First-principles data

DFT (PBEsol) run on Hg₃ZnSeSTe₂ (P3m1), superlattice with 1/1 periodicity finished: volume = 29.2 Å³ per atom
PET-OMat-S (machine-learned potential) run on Fe₃CoPdPt (P2/m), superlattice with 2/2 periodicity finished: volume = 13.1 Å³ per atom
DFT (r2SCAN) run on Sc6In2CN (P4/mmm), 1 + 1 superlattice finished: volume = 18.3 Å³ per atom
DFT (r2SCAN) run on TaNbCo (P4/mbm), 1 + 1 superlattice finished: volume = 15.3 Å³ per atom
DFT (PBEsol) run on IrSnS (P21/c) finished: volume = 18.5 Å³ per atom
PET-MAD-S 1.6 (machine-learned potential) run on ZrS (P6₃/mmc) finished: volume = 17.9 Å³ per atom [measured: ZrS (P4/nmm): volume = 19.88 Å³/atom (diffraction)]
DFT (r2SCAN) run on V₂InC (P6₃/mmc) finished: volume = 13.3 Å³ per atom
DFT (PBEsol) run on Cd₃Hg₃S₄Se₂ (P1), superlattice with 2/2 periodicity finished: volume = 26.3 Å³ per atom
PET-OMAD-S (machine-learned potential) run on MoW (P4/nmm), superlattice with 4/4 periodicity finished: volume = 15.5 Å³ per atom
MACE-MPA-0 (machine-learned potential) run on In₃AsSb₂ (F222) finished: volume = 26.6 Å³ per atom
DFT (PBEsol) run on MoWN2 (P-6m2), 3 + 3 superlattice finished: volume = 10.0 Å³ per atom
DFT (r2SCAN) run on Cu₂CrSbTe₄ (R-3m), superlattice with 2/2 periodicity finished: volume = 31.1 Å³ per atom